r2SCAN meta-GGA gives In7Pa3O18 (space group P-1) a volume of 13.1 Å^3/atom.

r2SCAN+U+rVV10 predicts that Li2SnF6 (space group P4_2/mnm, no. 136) has a G of 31 GPa and a modulus of elasticity in tension of 79 GPa.

r2SCAN+U gives ordered Na0.8Li0.2F (space group P3m1, no. 156) a formation energy per atom of -2.95 eV atom⁻¹.

r2SCAN+rVV10 predicts that TiW(210) (space group Fd-3m, no. 227) has a work function of 4.09 eV.

r2SCAN+U+rVV10 predicts that GaGeF7 (space group P21/c) (no spin) has a volume of 11.2 Å^3/atom.

r2SCAN+rVV10 gives K2CuTiO4(100) (space group P-4n2, no. 118) a specific surface energy of 0.56 J m-2.

r2SCAN meta-GGA predicts that Mn5Si3B (space group P6_3/mcm, no. 193) has a G of 110 GPa and a modulus of elasticity in tension of 269 GPa.

Experimentally, BaFe2O4 (hexagonal, P63/mmc) has a density of 4.78 g/cm³ (298 K, X-ray). r2SCAN meta-GGA gives BaFe2O4 (space group R-3m) a density of 3.09 g cm⁻³, an E_hull (compound itself excluded from the hull) of 153 meV atom⁻¹ and an E_coh per atom of 5.27 eV atom⁻¹.

r2SCAN meta-GGA gives KSr5Ti4NbVN12 (space group P4mm, no. 99) a volume of 14.7 Å^3/atom.

r2SCAN+rVV10 gives Ag2CoGe2Te5 (space group Cm, no. 8) a volume of 25.8 Å^3/atom.

In experiments on Ag2SiO3 (P212121), the volume is 13.35 Å³/atom (diffraction). r2SCAN meta-GGA predicts that Ag2SiO3 (space group Cmc2_1, no. 36) has a volume of 13.4 Å^3/atom.

r2SCAN meta-GGA predicts that Li2AgF6 (space group P4_2/mnm, no. 136) has a G of 18 GPa and a modulus of elasticity in tension of 49 GPa.